Calculated properties

| Compound | Symmetry | Case | Method | Remark | Result | expt. |
|---|---|---|---|---|---|---|
| Tl5Lu3Y2O10 | C2/m, #12 | - | HSE06+D3 | - | net spin moment 0.00 μB/atom | - |
| CsMnTe2 | I-4m2, #119 | - | DFT (r2SCAN) | - | D_calc 4.84 g/cc; energy relative to the most stable decomposition products 156 meV per atom; crystal binding energy relative to isolated atoms 2.88 eV/atom; density of states at the Fermi energy 0.40 per eV per atom | - |
| LiInSe2 | P-42c, #112 | - | hybrid DFT (HSE06) | - | calculated lowest direct bandgap 2.30 eV | LiInSe2 (Pna21): band gap = 2.86 eV |
| Lu2TaO4(AsO4) | I-4, #82 | gap: HSE06, wavelength: 589, thickness: 500 | DFT (r2SCAN) | - | calculated Kane energy parameter of the lowest vertical band-to-band transition 1.66 eV | - |
| LaCuGe | P6_3/mmc, #194 | - | DFT (r2SCAN) | - | G 49 GPa; Young's modulus 123 GPa | - |
| Na2Rh3CuB4 | C222, #21 | - | DFT (r2SCAN) | - | formation enthalpy -0.16 eV/atom | - |
| DyPdSn | P-62m, #189 | - | DFT (PBE) | 4f moments left out | net spin moment 0.00 μB/atom | - |
| LuSc2Co | Cmcm, #63 | - | DFT (PBEsol) | - | net spin moment 0.00 μB/atom | - |
| Ti2IrAu | I4/mmm, #139 | no spin | DFT (r2SCAN) | - | D_calc 12.98 g/cc; crystal binding energy relative to isolated atoms 5.59 eV/atom; density of states at the Fermi energy 0.89 per eV per atom | - |
| bismuthinite (Bi2S3) | Pnma, #62 | - | DFT (PBEsol) | - | mean atomic volume 24.3 Å^3/atom | volume = 24.91 Å³/atom (diffraction) |
| LiGaO2 | P4_12_12, #92 | - | DFT (r2SCAN) | - | mean atomic volume 11.1 Å^3/atom | LiGaO2 (Pna21): volume = 10.75 Å³/atom (diffraction) |
| La2Sn5 | Cmmm, #65 | - | DFT (r2SCAN) | - | calculated band gap 0.00 eV | - |
| KLaCoO4 | P4/nmm, #129 | - | r²SCAN+U | - | formation enthalpy -2.15 eV/atom | - |
| GdFe4Ga2Al6 | Immm, #71 | - | DFT (r2SCAN) | - | energetic preference for ferromagnetism over the lowest-lying alternative ordering -16 meV per magnetic atom | - |
| Ba4Cu3ReO12 | R-3m, #166 | - | DFT (r2SCAN) | - | mean atomic volume 13.4 Å^3/atom | - |
| CsK2LiSe4 | Ccce, #68 | - | DFT (r2SCAN) | - | mean atomic volume 35.2 Å^3/atom | - |
| KAg2VS4 | I-4, #82 | no spin | r²SCAN+rVV10 | - | mean atomic volume 31.2 Å^3/atom | - |
| Hf4Ag3 | I4/mmm, #139 | - | DFT (r2SCAN) | - | G 49 GPa; Young's modulus 131 GPa | - |
| CsPbO(CO3) | P1, #1 | - | DFT (r2SCAN) | - | formation enthalpy -1.50 eV/atom | - |
| ZrO2 | P4_2/nmc, #137 | - | an optimally tuned hybrid (PBE-based) | - | tuned short-range Hartree–Fock exchange fraction 24.2 %; spread of the Wannier function used for tuning 1.19 Å² | - |
| LaMoF7 | Pmmn, #59 | - | r²SCAN+rVV10 | - | incompressibility 42 GPa | - |
| KMn4AsSe3 | Amm2, #38 | - | DFT (r2SCAN) | - | mean atomic volume 27.4 Å^3/atom | - |
| HgPdSe2 | C2/m, #12 | - | optB86b-vdW | - | D_calc 8.27 g/cc; energy relative to the most stable decomposition products 49 meV per atom | - |
| RbKNb2O6 | Pm | - | r²SCANh | - | mean atomic volume 13.2 Å^3/atom | - |
| Ba2BiO3I | P4/nmm, #129 | - | r²SCAN+rVV10 | - | D_calc 6.60 g/cc; energy relative to the most stable decomposition products 82 meV per atom; crystal binding energy relative to isolated atoms 4.65 eV/atom | - |
| Pd2Sn4Sb3 | R-3m | no spin | DFT (r2SCAN) | - | formation enthalpy -0.17 eV/atom | - |
| YSnF7 | P2_1, #4 | - | TASK | - | calculated difference between the minimum direct gap and the fundamental gap with the TASK functional 0.00 eV | - |
| Ca2TiTcO6 | P2_1/c, #14 | - | r²SCAN+U | - | mean atomic volume 11.4 Å^3/atom | - |
| SrCaAu2Si2 | P-6m2, #187 | - | DFT (r2SCAN) | - | incompressibility 70 GPa | - |
| Rb2CuAuSe4 | P4_2/mnm, #136 | - | DFT (r2SCAN) | - | D_calc 5.32 g/cc; energy relative to the most stable decomposition products 23 meV per atom | - |
| RbTl4F5 | I4/m, #87 | - | r²SCAN+rVV10 | - | D_calc 7.82 g/cc; energy relative to the most stable decomposition products 48 meV per atom; crystal binding energy relative to isolated atoms 3.49 eV/atom | - |
| cubic double perovskite Cs2BiInBr6 | - | - | r²SCAN+rVV10 | - | net spin moment 0.00 μB/atom | - |